We ran PET-OMAD-S (machine-learned potential) on rock-salt PbSe and found that its volume is 28.4 Å³/atom. In the lab, it shows a volume of 28.71 Å³/atom (diffraction).

We ran DFT (LDA) on a sheet of WMoS2Se2 (+0.75% biaxial strain in its plane) and found that its electron affinity is 4.27 eV.

We ran DFT (LDA) on cubic NaH (space group Fm-3m) ((001) biaxial strain, ε = +1%) and found that its lowest optical phonon at the zone centre (negative if imaginary) is 522.0 cm⁻¹ and its mean electronic relative permittivity is 3.339.

We ran HSE06@PBE on rhombohedral ordered AlAs0.5Sb0.5 (space group R3m) ((0001) biaxial strain, ε = +1.6%) and found that its calculated band gap is 0.84 eV.